First-principles data

[r2SCAN] barium manganite (R3m): maximum spin magnetic moment on a single atom = 2.800 μB; vs experiment: BaMnO3 (hexagonal, P63/mmc): ordered moment 3 μB (for Mn, 1.8 K)
[PBEsol] Na2Mn2AsSb (P4mm), +2.4% axial strain in the [110] direction: maximum spin magnetic moment on a single atom = 3.479 μB, ΔE vs. the undeformed cell = 2.192 meV/atom, uniaxial normal stress (compression negative) = 1.432 GPa
[LAK] Cs2CoSiO4 (Cmc21), magnetic ordering: ferromagnetic: maximum spin magnetic moment on a single atom = 2.618 μB
[r2SCAN] Sr2MgMn2F10 (C2/m): maximum spin magnetic moment on a single atom = 4.610 μB
[PBE+U] Rb2Cr6O13 (C2/m): maximum spin magnetic moment on a single atom = 2.580 μB
[PBE+U] Ca3NiTa2O9 (P-3m1): maximum spin magnetic moment on a single atom = 1.790 μB
[r2SCAN] KNa2Ni2F7 (I4/mmm): maximum spin magnetic moment on a single atom = 1.720 μB
[r2SCAN] vanadium(III) oxybromide, nanosheet, +1% in-plane biaxial strain: maximum spin magnetic moment on a single atom = 1.543 μB, ΔE vs. the undeformed cell = 2.028 meV/atom, average in-plane stress (tensile positive) = 1.528 N/m
[vdW-DF-C09] manganese(II) bromide (C2/m), at a pressure of 0.5 GPa: maximum spin magnetic moment on a single atom = 4.413 μB; vs experiment: MnBr2 (trigonal, P-3m1) at ambient pressure: ordered moment 5 μB (for Mn, 1.35 K)
[PBE] LaPtMnGe2 (P4/nmm): maximum spin magnetic moment on a single atom = 2.850 μB
[PBE] rutile FeF2 (P42/mnm): maximum spin magnetic moment on a single atom = 3.512 μB; vs experiment: ordered moment 4 μB (for Fe, 23 K)
[RPBE] Li4CuCoO4 (P2/m), +0.5% (001) biaxial strain: maximum spin magnetic moment on a single atom = 1.037 μB
[PBE] V2OsB2 (P4/mnc): maximum spin magnetic moment on a single atom = 0.000 μB
[PBE] TiMnSi (Pnma): maximum spin magnetic moment on a single atom = 1.630 μB
[r2SCAN] tetragonal strontium nickel molybdate (remark: not the ground state): maximum spin magnetic moment on a single atom = 1.658 μB; vs experiment: ordered moment 1.92 μB (for Ni, 2 K, neutron powder diffraction)
[PBEsol] gadolinium oxysulfide (P-3m1), lattice parameters set to Lu2O2S values: maximum spin magnetic moment on a single atom = 6.767 μB; vs experiment: unstrained Gd2O2S (P-3m1): ordered moment 6.78 μB (powder, for Gd, 1.8 K, magnetisation plateau above 12 T)